Relaxed structures from a DFT study of B on Se's site in InSe (R3m)

They can include metastable forms and reference structures, such as a clean host or a free molecule. Learned potentials proposed many of the starting structures, and made any amorphous part.

A periodic cell (BIn24Se23, charge +1), relaxed in r2SCAN+rVV10 with forces of up to 0.12 eV/Å left:
48
Lattice="-8.0384 2.3205 -8.4174 -2.0096 -8.1217 -8.4174 -10.048 1.1602 8.4174" pbc="T T T"
In -9.954 -5.775 -13.972
Se -9.904 -3.408 -12.772
Se -10.186 -5.713 -9.822
Se -12.076 -2.242 -9.848
Se -8.15 -2.553 -9.35
Se -6.335 -5.737 -9.317
In -12.327 -4.595 -8.595
In -16.158 -4.792 -8.494
In -10.149 -1.158 -8.385
In -4.151 -4.633 -8.334
In -6.113 -1.233 -8.346
In -8.103 2.29 -8.343
In -8.504 -4.836 -7.917
B -9.578 -5.484 -5.931
In -11.741 -4.657 -5.874
In -15.934 -4.653 -5.699
In -13.995 -1.221 -5.734
In -3.92 -4.543 -5.554
In -10.007 -1.161 -5.602
In -5.929 -1.129 -5.57
In -11.939 2.312 -5.555
Se -13.825 -5.738 -4.521
Se -14.067 1.152 -4.496
Se -12.013 -2.402 -4.434
Se -15.99 -2.33 -4.435
In -8.135 -4.858 -4.286
Se -3.881 -2.218 -4.304
Se -9.944 1.138 -4.3
Se -5.877 1.217 -4.345
Se -5.713 -5.893 -4.157
Se -7.961 -2.201 -4.248
Se -12.23 2.223 -1.49
Se -8.165 -4.729 -1.367
Se -12.228 -4.693 -1.252
Se -14.205 -1.224 -1.3
Se -10.177 -1.217 -1.318
Se -2.036 -1.161 -1.259
Se -16.224 2.23 -1.271
Se -6.047 -1.129 -1.222
In -8.166 0.08 -0.31
In -10.198 -3.537 -0.064
In -6.051 -3.534 -0.124
In -12.211 -0.012 -0.082
In -3.999 -0.011 0.087
In -9.927 -3.472 2.721
In -11.984 0.061 2.698
In -7.777 0.35 2.674
Se -9.807 -1.019 3.744

A periodic cell (BIn24Se23, charge +1, atomic moments summing to 1.2 μB), relaxed in r2SCAN+rVV10 with forces of up to 0.11 eV/Å left:
48
Lattice="-8.0384 2.3205 -8.4174 -2.0096 -8.1217 -8.4174 -10.048 1.1602 8.4174" pbc="T T T"
In -9.961 -5.761 -13.967
Se -9.911 -3.393 -12.778
Se -10.114 -5.812 -9.849
Se -12.061 -2.27 -9.735
Se -6.318 -5.753 -9.344
Se -8.144 -2.567 -9.346
In -12.187 -4.685 -8.678
In -16.177 -4.752 -8.489
In -4.149 -4.642 -8.352
In -10.098 -1.134 -8.354
In -6.104 -1.233 -8.347
In -8.098 2.301 -8.341
In -8.478 -4.876 -7.939
B -9.53 -5.508 -5.929
In -11.724 -4.68 -5.843
In -15.971 -4.598 -5.703
In -14.041 -1.147 -5.704
In -3.927 -4.559 -5.577
In -9.989 -1.139 -5.573
In -5.905 -1.119 -5.568
In -11.986 2.326 -5.564
Se -13.839 -5.735 -4.589
Se -12.027 -2.405 -4.48
Se -14.111 1.211 -4.463
Se -16.013 -2.301 -4.412
In -8.143 -4.758 -4.298
Se -3.882 -2.25 -4.295
Se -9.972 1.173 -4.304
Se -5.876 1.23 -4.343
Se -5.748 -5.866 -4.177
Se -7.938 -2.119 -4.204
Se -8.154 -4.707 -1.373
Se -10.194 -1.234 -1.396
Se -12.205 2.218 -1.399
Se -12.221 -4.693 -1.26
Se -14.205 -1.222 -1.307
Se -6.008 -1.17 -1.317
Se -16.215 2.236 -1.269
Se -2.037 -1.153 -1.248
In -8.149 -0.046 -0.259
In -10.194 -3.509 -0.073
In -6.079 -3.494 -0.096
In -12.182 -0.079 -0.074
In -4.043 -0.035 0.076
In -7.895 0.297 2.594
In -9.942 -3.427 2.716
In -11.989 0.014 2.707
Se -9.855 -1.023 3.854

A periodic cell (BIn64Se63, charge +1, atomic moments summing to 1.2 μB), relaxed in r2SCAN+rVV10:
128
Lattice="-16.0767 0 0 -8.0384 -13.9229 0 -8.0384 -4.641 16.8348" pbc="T T T"
In -12.08 -6.97 2.727
In -24.121 -13.93 2.781
In -20.106 -13.917 2.778
In -16.093 -13.92 2.777
In -12.081 -13.937 2.776
In -22.103 -10.454 2.781
In -18.112 -10.454 2.783
In -10.045 -10.454 2.758
In -14.085 -10.439 2.764
In -20.109 -6.976 2.782
In -16.086 -6.973 2.767
In -8.031 -6.958 2.781
In -18.106 -3.495 2.778
In -14.07 -3.476 2.755
In -10.04 -3.471 2.78
In -6.037 -3.486 2.784
Se -16.084 -11.599 4.044
Se -12.073 -11.603 4.023
Se -18.09 -8.128 4.046
Se -14.073 -8.124 4.025
Se -10.07 -8.123 4.006
Se -16.078 -4.653 4.029
Se -12.061 -4.659 4.01
Se -2.032 -1.173 4.042
Se -20.108 -11.612 4.077
Se -8.046 -11.607 4.051
Se -6.041 -8.14 4.062
Se -4.033 -4.658 4.057
Se -8.047 -4.646 4.06
Se -14.07 -1.171 4.052
Se -10.064 -1.155 4.057
Se -6.052 -1.165 4.055
Se -12.19 -13.961 7.044
Se -24.163 -13.949 7.007
Se -14.093 -10.438 7.12
Se -10.049 -10.381 7.127
Se -16.083 -6.988 7.122
Se -12.056 -6.964 7.128
Se -8.04 -6.987 7.146
Se -18.188 -3.576 7.051
Se -14.009 -3.516 7.146
Se -10.072 -3.473 7.149
Se -6.093 -3.521 7.103
Se -16.194 -13.925 7.172
Se -18.134 -10.477 7.189
Se -20.148 -7.065 7.173
Se -20.356 -13.848 7.532
Se -22.169 -10.712 7.532
In -10.141 -12.789 8.169
In -16.146 -2.383 8.154
In -4.088 -2.355 8.335
In -14.147 -12.761 8.38
In -16.102 -9.299 8.411
In -12.088 -9.276 8.401
In -18.12 -5.874 8.384
In -14.073 -5.841 8.407
In -10.047 -5.803 8.412
In -6.044 -5.818 8.425
In -8.058 -2.331 8.427
In -18.158 -12.755 8.525
In -20.122 -9.354 8.519
In -8.055 -9.258 8.489
In -12.037 -2.346 8.501
In -22.52 -13.007 8.929
B -23.59 -13.62 10.928
In -25.759 -12.773 11.048
In -28.071 -16.204 11.107
In -23.937 -15.919 11.056
In -16.022 -16.231 11.218
In -13.961 -12.73 11.161
In -16.031 -9.256 11.201
In -12.017 -9.273 11.187
In -22.064 -5.766 11.216
In -14.032 -5.783 11.191
In -10.007 -5.779 11.205
In -18.003 -5.729 11.164
In -20.022 -16.244 11.276
In -17.982 -12.701 11.296
In -24.082 -9.221 11.264
In -19.987 -9.229 11.289
Se -25.934 -17.225 12.26
Se -27.884 -13.849 12.266
Se -22.138 -17.339 12.4
Se -26.077 -10.51 12.399
Se -30.038 -17.348 12.455
Se -15.933 -13.908 12.48
In -22.224 -12.822 12.545
Se -14.018 -10.432 12.458
Se -12.023 -6.951 12.465
Se -20.01 -6.853 12.479
Se -16.041 -6.927 12.462
Se -8.004 -6.895 12.515
Se -9.969 -3.489 12.52
Se -17.993 -10.392 12.569
Se -19.854 -13.989 12.661
Se -22.043 -10.191 12.652
Se -20.098 -16.271 15.538
Se -16.063 -16.25 15.538
Se -28.124 -16.237 15.52
Se -24.134 -16.245 15.521
Se -26.139 -12.778 15.524
Se -22.147 -12.784 15.496
Se -18.048 -12.763 15.54
Se -14.052 -12.772 15.54
Se -24.134 -9.276 15.534
Se -20.069 -9.251 15.538
Se -16.058 -9.274 15.548
Se -12.059 -9.287 15.54
Se -22.097 -5.79 15.538
Se -18.081 -5.785 15.535
Se -14.074 -5.806 15.537
Se -10.053 -5.807 15.56
In -28.131 -18.549 16.815
In -30.13 -15.093 16.818
In -26.134 -15.088 16.823
In -22.116 -15.142 16.8
In -18.079 -15.096 16.799
In -24.176 -11.581 16.804
In -20.064 -11.584 16.757
In -16.044 -11.591 16.824
In -12.065 -11.601 16.819
In -22.109 -8.114 16.798
In -18.056 -8.099 16.824
In -14.057 -8.12 16.825
In -10.064 -8.126 16.827
In -12.07 -4.663 16.825
In -16.077 -4.645 16.814
In -8.034 -4.644 16.819

A periodic cell (BIn24Se23, charge +1, net moment 2 μB), relaxed in HSE06 with forces of up to 0.11 eV/Å left:
48
Lattice="-8.0384 2.3205 -8.4174 -2.0096 -8.1217 -8.4174 -10.048 1.1602 8.4174" pbc="T T T"
In -9.971 -5.763 -13.979
Se -9.92 -3.401 -12.794
Se -10.114 -5.825 -9.868
Se -12.065 -2.278 -9.707
Se -6.33 -5.742 -9.312
Se -8.135 -2.584 -9.311
In -12.167 -4.696 -8.697
In -16.183 -4.745 -8.485
In -4.145 -4.645 -8.348
In -6.096 -1.234 -8.348
In -10.091 -1.139 -8.348
In -8.097 2.299 -8.347
In -8.503 -4.892 -7.942
B -9.531 -5.51 -5.938
In -11.711 -4.654 -5.828
In -15.979 -4.598 -5.7
In -14.047 -1.153 -5.705
In -3.934 -4.564 -5.577
In -9.99 -1.125 -5.575
In -5.913 -1.118 -5.573
In -11.979 2.324 -5.568
Se -13.829 -5.726 -4.62
Se -12.025 -2.382 -4.488
Se -14.094 1.201 -4.477
Se -16.022 -2.301 -4.425
Se -5.89 1.23 -4.359
In -8.142 -4.745 -4.312
Se -3.893 -2.252 -4.312
Se -9.972 1.178 -4.305
Se -5.762 -5.87 -4.189
Se -7.949 -2.112 -4.215
Se -8.146 -4.709 -1.376
Se -10.196 -1.236 -1.377
Se -12.201 2.226 -1.376
Se -14.199 -1.227 -1.293
Se -6.011 -1.166 -1.294
Se -16.21 2.235 -1.257
Se -12.214 -4.69 -1.245
Se -2.04 -1.16 -1.231
In -8.15 -0.041 -0.275
In -10.183 -3.518 -0.072
In -6.084 -3.495 -0.09
In -12.186 -0.077 -0.067
In -4.038 -0.029 0.078
In -7.868 0.295 2.602
In -9.95 -3.429 2.717
In -11.992 0.013 2.71
Se -9.843 -1.017 3.824

A periodic cell (BIn24Se23, charge +1), relaxed in HSE06:
48
Lattice="-8.0384 2.3205 -8.4174 -2.0096 -8.1217 -8.4174 -10.048 1.1602 8.4174" pbc="T T T"
In -9.919 -5.742 -13.995
Se -9.893 -3.383 -12.8
Se -10.158 -5.605 -9.895
Se -12.122 -2.233 -9.778
Se -6.346 -5.754 -9.28
Se -8.183 -2.639 -9.24
In -12.341 -4.606 -8.573
In -16.179 -4.779 -8.48
In -10.165 -1.174 -8.352
In -6.144 -1.25 -8.351
In -8.119 2.293 -8.351
In -4.147 -4.64 -8.332
In -8.519 -4.992 -7.862
B -9.565 -5.535 -5.851
In -11.701 -4.673 -5.867
In -15.898 -4.634 -5.686
In -17.939 -1.164 -5.711
In -14.013 -1.234 -5.687
In -3.902 -4.534 -5.571
In -10.016 -1.139 -5.587
In -5.88 -1.094 -5.592
In -11.936 2.344 -5.461
Se -13.8 -5.738 -4.532
Se -12.013 -2.417 -4.466
In -8.109 -4.717 -4.356
Se -16.002 -2.34 -4.397
Se -13.987 1.095 -4.378
Se -5.861 1.235 -4.363
Se -3.85 -2.211 -4.341
Se -9.887 1.16 -4.293
Se -5.726 -5.817 -4.151
Se -7.932 -2.092 -4.221
Se -12.234 2.246 -1.466
Se -8.162 -4.734 -1.377
Se -10.378 -1.326 -1.445
Se -14.225 -1.226 -1.273
In -8.232 0.013 -1.332
Se -16.234 2.229 -1.253
Se -12.23 -4.698 -1.246
Se -5.995 -1.163 -1.151
Se -2.085 -1.165 -1.198
In -10.177 -3.584 -0.058
In -6.122 -3.575 -0.058
In -12.238 0.015 -0.07
In -3.989 0.021 0.188
In -11.953 0.073 2.689
In -7.719 0.403 3.022
Se -9.803 -1.048 3.739

A periodic cell (BIn24Se23, charge +1, net moment 2 μB), relaxed in DD-RSH-CAM:
48
Lattice="-8.0384 2.3205 -8.4174 -2.0096 -8.1217 -8.4174 -10.048 1.1602 8.4174" pbc="T T T"
In -9.971 -5.763 -13.969
Se -9.92 -3.401 -12.784
Se -10.111 -5.823 -9.875
Se -12.065 -2.277 -9.717
Se -6.328 -5.744 -9.323
Se -8.135 -2.581 -9.322
In -12.167 -4.696 -8.709
In -16.184 -4.749 -8.491
In -4.144 -4.644 -8.359
In -6.095 -1.232 -8.358
In -10.091 -1.136 -8.357
In -8.097 2.299 -8.355
In -8.497 -4.889 -7.953
B -9.53 -5.51 -5.934
In -11.715 -4.653 -5.817
In -15.979 -4.598 -5.689
In -14.047 -1.153 -5.694
In -3.932 -4.563 -5.57
In -9.991 -1.124 -5.567
In -5.911 -1.117 -5.566
In -11.979 2.322 -5.561
Se -13.831 -5.728 -4.607
Se -12.025 -2.381 -4.475
Se -14.093 1.2 -4.464
Se -16.021 -2.301 -4.413
In -8.144 -4.746 -4.298
Se -3.894 -2.253 -4.301
Se -9.972 1.177 -4.296
Se -5.889 1.229 -4.349
Se -5.763 -5.87 -4.186
Se -7.948 -2.114 -4.211
Se -8.148 -4.71 -1.38
Se -10.197 -1.236 -1.388
Se -12.202 2.226 -1.386
Se -12.214 -4.691 -1.256
Se -14.199 -1.227 -1.305
Se -6.011 -1.166 -1.305
Se -16.21 2.236 -1.269
Se -2.039 -1.159 -1.244
In -8.15 -0.041 -0.286
In -10.187 -3.517 -0.078
In -6.084 -3.494 -0.097
In -12.187 -0.078 -0.075
In -4.037 -0.031 0.069
In -7.869 0.29 2.612
In -9.949 -3.429 2.728
In -11.993 0.012 2.72
Se -9.845 -1.018 3.837

A periodic cell (BIn24Se23, charge +1), relaxed in DD-RSH-CAM:
48
Lattice="-8.0384 2.3205 -8.4174 -2.0096 -8.1217 -8.4174 -10.048 1.1602 8.4174" pbc="T T T"
In -9.914 -5.726 -13.989
Se -9.888 -3.375 -12.784
Se -10.141 -5.609 -9.882
Se -12.111 -2.249 -9.792
Se -6.338 -5.76 -9.28
Se -8.187 -2.657 -9.235
In -12.333 -4.623 -8.585
In -16.177 -4.783 -8.49
In -6.152 -1.262 -8.353
In -10.164 -1.18 -8.366
In -8.116 2.284 -8.363
In -4.145 -4.637 -8.337
In -8.506 -5.012 -7.842
In -11.711 -4.672 -5.858
B -9.563 -5.522 -5.816
In -15.896 -4.631 -5.676
In -17.938 -1.157 -5.704
In -14.019 -1.219 -5.694
In -3.896 -4.53 -5.56
In -10.028 -1.133 -5.585
In -5.875 -1.08 -5.577
In -11.947 2.351 -5.455
Se -13.805 -5.731 -4.511
Se -12.028 -2.412 -4.47
Se -15.999 -2.336 -4.397
Se -13.988 1.098 -4.363
In -8.116 -4.7 -4.3
Se -3.849 -2.208 -4.329
Se -9.882 1.167 -4.294
Se -5.863 1.248 -4.348
Se -7.937 -2.052 -4.196
Se -5.726 -5.812 -4.147
Se -10.393 -1.338 -1.46
In -8.227 -0.014 -1.484
Se -12.235 2.238 -1.475
Se -8.166 -4.728 -1.387
Se -12.237 -4.707 -1.254
Se -14.228 -1.223 -1.279
Se -16.228 2.218 -1.261
Se -5.981 -1.178 -1.175
Se -2.081 -1.173 -1.213
In -10.187 -3.582 -0.066
In -6.11 -3.579 -0.08
In -12.234 0.008 -0.075
In -3.988 0.007 0.175
In -11.954 0.084 2.703
In -7.728 0.406 3.06
Se -9.811 -1.046 3.757
